DFT results

hexagonal BaSnSeS [P63mc]
functional: r2SCAN+rVV10 and r2SCAN
electron Frohlich coupling: 2.28
electron polaron binding: 45 meV
electron polaron mass: 1.9 m_e
hole Frohlich coupling: 0.881
hole polaron binding: 17 meV
hole polaron mass: 0.23 m_e

SrSi2 [P4332], electrons
functional: HSE06 + SOC
Seebeck coefficient at 600 K (doping 1e+18 per cm³): 92 μV/K
Seebeck coefficient at 600 K (doping 1e+19 per cm³): 84 μV/K
Seebeck coefficient at 600 K (doping 1e+20 per cm³): -16 μV/K
Seebeck coefficient at 600 K (doping 1e+21 per cm³): -91 μV/K

monoclinic Sr2CaIrO6 [P21/c]
functional: r2SCAN
rms displacement at 298 K (Ir, a): 0.056 Å
rms displacement at 298 K (Ir, b): 0.056 Å
rms displacement at 298 K (Ir, c): 0.057 Å
rms displacement at 298 K (O, a): 0.092 Å
rms displacement at 298 K (O, b): 0.093 Å
rms displacement at 298 K (O, c): 0.094 Å

tetragonal NH4AgMoS4 [I-4]
functional: r2SCAN and r2SCAN+rVV10
remark: has imaginary modes
electronic permittivity: 5.60
refractive index: 2.37
birefringence: 0.268
reflectance below the gap: 0.165
electronic polarisability: 26.0 Å³ per formula unit
highest polar longitudinal frequency: 3372 cm-1

monoclinic Ta2Se3 [P21/m], Se(3d) photoemission peak, reference: 2H-NbSe2, in space group 194
functional: r2SCAN
binding energy from the Fermi level: 54.32 eV
binding energy shift: 1.22 eV
initial state part of the shift: 1.00 eV
screening part of the shift: 0.22 eV

TiMnRuSb [F-43m]
functional: r2SCAN
remark: without LO-TO splitting
top optical phonon: 262 cm⁻¹

brannerite-type ThTi2O6
functional: r2SCAN
remark: without LO-TO splitting
top optical phonon: 763 cm⁻¹
expt.: highest zone-centre phonon = 765 cm⁻¹ (brannerite (monoclinic), ceramic, Raman spectroscopy)

trigonal La3Ga5ZrO14 [P321]
functional: r2SCAN
electronic permittivity: 3.86
refractive index: 1.97
birefringence: 0.027
reflectance below the gap: 0.106
electronic polarisability: 36.0 Å³ per formula unit
highest polar longitudinal frequency: 747 cm-1

HfTi2N4 [Cmcm]
functional: r2SCAN + SOC
remark: The undoped crystal's own electrons and holes change the coefficient by 10 μV/K or more up to 10²¹ per cm³ at 300 K, up to 10²¹ at 600 K and up to 10²¹ at 900 K, and the second set's often at heavier doping and lower temperature too. Those values hang on the overlap, and on giving electrons and holes the same relaxation time. r2SCAN can close a real gap. HSE06 gives these bands no gap
undoped Seebeck coefficient (c, 300 K): 21 μV/K
undoped Seebeck coefficient (c, 600 K): 36 μV/K
undoped Seebeck coefficient (c, 900 K): 44 μV/K

tetragonal GaAlSb2 [P-4m2]
functional: r2SCAN and r2SCAN+rVV10
static permittivity: 13.6

monoclinic Ho(OH)2Cl [P21/m]
functional: r2SCAN+rVV10
isochoric specific heat at 298 K: 0.422 J/(g K)

orthorhombic TaPtS5 [Cmcm]
functional: r2SCAN + SOC
remark: The undoped crystal's own electrons and holes change the coefficient by 10 μV/K or more up to 10²⁰ per cm³ at 300 K, up to 10²¹ at 600 K and up to 10²¹ at 900 K, and the second set's often at heavier doping and lower temperature too. Those values hang on the overlap, and on giving electrons and holes the same relaxation time. r2SCAN can close a real gap. HSE06 gives these bands no gap
undoped conductivity over relaxation time (a, 300 K): 200 ×10¹⁸ per Ω m s
undoped conductivity over relaxation time (a, 600 K): 200 ×10¹⁸ per Ω m s
undoped conductivity over relaxation time (a, 900 K): 210 ×10¹⁸ per Ω m s
undoped conductivity over relaxation time (b, 300 K): 5.2 ×10¹⁸ per Ω m s
undoped conductivity over relaxation time (b, 600 K): 5.8 ×10¹⁸ per Ω m s
undoped conductivity over relaxation time (b, 900 K): 6.3 ×10¹⁸ per Ω m s

cubic Ca4Mg4Fe3H22 [P-43m], conduction electrons
functional: HSE06 + SOC
highest power factor over relaxation time (with a coefficient of at least 100 microvolt per K, 300 K): 12 ×10¹⁰ W/(m K² s)

hexagonal GaS, conduction electrons
functional: PBEsol on HSE06 bands
conductivity mass at 300 K (a): 0.46 m_e
conductivity mass at 300 K (c): 1.4 m_e

monoclinic MgIn2Te2Se2 [C2]
functional: HSE06 + SOC
undoped Seebeck coefficient (best conducting, 900 K): -113 μV/K
undoped Seebeck coefficient (second, 900 K): -742 μV/K
undoped Seebeck coefficient (third, 900 K): -940 μV/K

hexagonal Ni2Si [P-62m]
functional: r2SCAN
resistivity at 300 K (a): 16 μΩ cm
resistivity at 300 K (c): 10 μΩ cm
expt.: Ni2Si (orthorhombic, Pnma): resistivity = 25 μΩ cm (approximate)

monoclinic BiGeF7 [P21]
functional: r2SCAN
remark: signs depend on the cell's orientation
piezoelectric strain coefficient (d34): -4.0 pC/N
piezoelectric strain coefficient (d36): -2.6 pC/N

wurtzite CdO, T = 300 K
functional: r2SCAN
lattice thermal conductivity: 15 W/(m K)
isotopically pure lattice thermal conductivity: 15 W/(m K)
lattice thermal conductivity in 100 nm grains: 9.9 W/(m K)
lattice thermal diffusivity: 6.7 mm²/s
isochoric heat capacity: 2.18 MJ/(m³ K)
heat capacity weighted anharmonic linewidth percent of frequency: 1.4

monoclinic Ba3SrMg2Si4O14 [Cm]
functional: r2SCAN
remark: signs depend on the cell's orientation
Pockels coefficient (r11): 0.43 pm/V
Pockels coefficient (r42): 0.37 pm/V
Pockels coefficient (r21): -0.32 pm/V
Pockels coefficient (r51): -0.28 pm/V
Pockels coefficient (r23): 0.26 pm/V
Pockels coefficient (r62): -0.17 pm/V

U(PO4)Cl [Cmcm]
functional: r2SCAN+U and HSE06
static permittivity: 13.4

orthorhombic KP [P212121], hole-type charge carriers
functional: HSE06 + SOC
Seebeck coefficient at 900 K (doping 1e+18 per cm³): 744 μV/K
Seebeck coefficient at 900 K (doping 1e+19 per cm³): 546 μV/K
Seebeck coefficient at 900 K (doping 1e+20 per cm³): 351 μV/K
Seebeck coefficient at 900 K (doping 1e+21 per cm³): 180 μV/K

rhombohedral Mg2Cr3TiS8 [R-3m]
functional: r2SCAN and HSE06
electronic permittivity: 6.63
ionic permittivity: 4.06
refractive index: 2.57
birefringence: 0.009
reflectance below the gap: 0.194
electronic polarisability: 41.8 Å³ per formula unit

orthorhombic SbSeI [Pnma]
functional: r2SCAN + SOC
remark: The undoped crystal's own electrons and holes change the coefficient by 10 μV/K or more up to 10¹⁸ per cm³ at 900 K, and the second set's often at heavier doping and lower temperature too. Those values hang on the gap, and on giving electrons and holes the same relaxation time. r2SCAN usually makes a gap too narrow. HSE06 gives these bands a gap of 1.81 eV
undoped Seebeck coefficient with scattering by density of states (900 K): -795 μV/K

orthorhombic BaGe6N8 [Imm2], hole-type charge carriers
functional: r2SCAN + SOC
Seebeck coefficient at 300 K (doping 1e+18 per cm³): 677 μV/K
Seebeck coefficient at 300 K (doping 1e+19 per cm³): 479 μV/K
Seebeck coefficient at 300 K (doping 1e+20 per cm³): 286 μV/K
Seebeck coefficient at 300 K (doping 1e+21 per cm³): 120 μV/K

cubic Ti3NbN4 [Pm-3m]
functional: r2SCAN
superconducting gap: 4.0 meV
gap spread: 43 %
London penetration depth: 35 nm
coherence length: 19 nm
Sommerfeld coefficient with phonon enhancement: 18 mJ/(K² mol of formula units)
states of both spins at Fermi level: 0.43 per eV per atom

rhombohedral Y2O3 [R-3c]
functional: r2SCAN
isochoric specific heat at 298 K: 0.450 J/(g K)

CuGaSiSe4 [I-4], at 300 K
functional: r2SCAN
cubic forces at classical thermal displacements percent of harmonic: 18
four phonon percent of heat carrying phonons scattering: 10
tunnelling percent of conductivity: 1

LiCaMgSiN3 [C2/m], electrons
functional: HSE06 + SOC
Seebeck coefficient at 300 K (doping 1e+18 per cm³): -452 μV/K
Seebeck coefficient at 300 K (doping 1e+19 per cm³): -270 μV/K
Seebeck coefficient at 300 K (doping 1e+20 per cm³): -139 μV/K
Seebeck coefficient at 300 K (doping 1e+21 per cm³): -47 μV/K

ScIr3Si7 [R-3c]
functional: r2SCAN
percent change of axes for 1 percent of volume (a): 0.33
percent change of axes for 1 percent of volume (c): 0.34

PbFCl-type PrOCl [P4/nmm]
functional: r2SCAN
highest mode slope: 4.0 cm-1/GPa
highest mode Gruneisen parameter: 0.68
least Gruneisen parameter of modes from 50 cm-1: 0.68
bulk modulus: 81 GPa

tetragonal Sr4BiNTe [I4mm], hole-type charge carriers
functional: r2SCAN + SOC
remark: The undoped crystal's own electrons and holes change the coefficient by 10 μV/K or more up to 10¹⁸ per cm³ at 900 K, and the second set's often at heavier doping and lower temperature too. Those values hang on the gap, and on giving electrons and holes the same relaxation time. r2SCAN usually makes a gap too narrow. HSE06 gives these bands a gap of 0.94 eV
Seebeck coefficient at 600 K (doping 1e+18 per cm³): 526 μV/K
Seebeck coefficient at 600 K (doping 1e+19 per cm³): 334 μV/K
Seebeck coefficient at 600 K (doping 1e+20 per cm³): 166 μV/K
Seebeck coefficient at 600 K (doping 1e+21 per cm³): 73 μV/K

tetragonal Ba2ZrSe2S2 [I4/mmm]
functional: HSE06 + SOC
undoped conductivity over relaxation time (600 K): 0.00039 ×10¹⁸ per Ω m s
undoped conductivity over relaxation time (900 K): 0.021 ×10¹⁸ per Ω m s